{"formula": "TiZrPb₂O₆", "sg": "P4mm, tetragonal", "case": "+2.4% (001) biaxial strain", "xc": "r2SCAN+rVV10", "remark": "without LO-TO splitting", "top optical phonon [cm-1]": 808}
{"formula": "Al₄SbPS₃", "sg": "P6̄m2, hexagonal", "xc": "PET-OMAD-S (machine-learned potential)", "remark": "without LO-TO splitting", "top optical phonon [cm-1]": 416}
{"formula": "NbTaMgO₆", "sg": "P4̄2₁m, tetragonal", "case": "uniaxially strained by -0.8% along [001]", "xc": "r2SCAN", "remark": "without LO-TO splitting", "top optical phonon [cm-1]": 883}
{"formula": "GaAs", "sg": "F4̄3m, cubic", "case": "cell parameters taken from GaP", "xc": "LDA", "remark": "without LO-TO splitting", "top optical phonon [cm-1]": 314, "measured": "unstrained GaAs (F-43m): highest zone-centre phonon 268.2 cm⁻¹ (far-infrared ellipsometry)"}
{"formula": "γ''-FeN", "case": "+0.5% (001) biaxial strain", "xc": "r2SCAN", "remark": "without LO-TO splitting", "top optical phonon [cm-1]": 658}
{"formula": "rock-salt SnP", "sg": "Fm-3m", "xc": "PW91", "remark": "without LO-TO splitting", "top optical phonon [cm-1]": 114}
{"formula": "InScYN₃", "sg": "I4mm, tetragonal", "case": "+2% (100) biaxial strain", "xc": "PBEsol", "remark": "without LO-TO splitting", "top optical phonon [cm-1]": 554}
{"formula": "hexagonal CrSi₂", "case": "-0.75% (0001) biaxial strain", "xc": "LDA", "remark": "without LO-TO splitting", "top optical phonon [cm-1]": 495, "measured": "CrSi2 (P6222): highest zone-centre phonon 456 cm⁻¹ (the highest Raman-active mode, at 295 K, by Raman spectroscopy, on a single crystal)"}
{"formula": "Pb₃Ba", "sg": "Pm3̄m, cubic", "xc": "SevenNet-0 (machine-learned potential)", "remark": "without LO-TO splitting", "top optical phonon [cm-1]": 85}
{"formula": "ordered Ge₀.₂₅Si₀.₇₅", "sg": "R3m, rhombohedral", "xc": "PBEsol", "remark": "without LO-TO splitting", "top optical phonon [cm-1]": 489, "measured": "Ge0.25Si0.75 (diamond-type random alloy, Fd-3m): highest zone-centre phonon 502 cm⁻¹ (film, 300 K, Raman scattering)"}
{"formula": "TaW3", "sg": "P2/m", "xc": "SevenNet-0 (machine-learned potential)", "remark": "without LO-TO splitting", "top optical phonon [cm-1]": 156}
{"formula": "4H-ZnS", "sg": "P6₃mc, hexagonal", "xc": "PBE", "remark": "without LO-TO splitting", "top optical phonon [cm-1]": 324, "measured": "ZnS (F-43m): highest zone-centre phonon 276.9 cm⁻¹ (inelastic neutron scattering at room temperature)"}
{"formula": "In2CS", "sg": "P3m1", "case": "-1% biaxial strain in the (0001) plane", "xc": "MACE-MPA-0 (machine-learned potential)", "remark": "without LO-TO splitting", "top optical phonon [cm-1]": 451}
{"formula": "NbAlC₂", "sg": "P6₃mc, hexagonal", "xc": "MACE-MPA-0+D3(BJ) (machine-learned potential)", "remark": "without LO-TO splitting", "top optical phonon [cm-1]": 523}
{"formula": "WMo3", "sg": "P2/m", "xc": "EAM (force field)", "remark": "without LO-TO splitting", "top optical phonon [cm-1]": 279}
{"formula": "ZnCd₂N₂", "sg": "I4/mmm, tetragonal", "xc": "MACE-MPA-0 (machine-learned potential)", "remark": "without LO-TO splitting", "top optical phonon [cm-1]": 629}